First-principles data

MgZn2SeTe2 (P3m1), +1.2% uniaxial strain along [0001] | PET-OMAD-S (machine-learned potential) | κ<sub>l</sub>,avg (300 K): 6.545 W m⁻¹ K⁻¹ | in-plane (⊥ c) lattice thermal conductivity at room temperature: 6.509 W m⁻¹ K⁻¹ | c-axis phonon thermal conductivity κ<sub>ph</sub> at room temperature: 6.619 W m⁻¹ K⁻¹ | directionally averaged lattice thermal conductivity at room temperature without isotope scattering: 6.750 W m⁻¹ K⁻¹
cubic indium(III) nitride | GGA-PBEsol | κ<sub>l</sub>,avg (300 K): 114.4 W m⁻¹ K⁻¹ | directionally averaged lattice thermal conductivity at room temperature without isotope scattering: 115.7 W m⁻¹ K⁻¹; vs lab value: InN (P63mc): thermal conductivity 120 W/(m K) (295 K)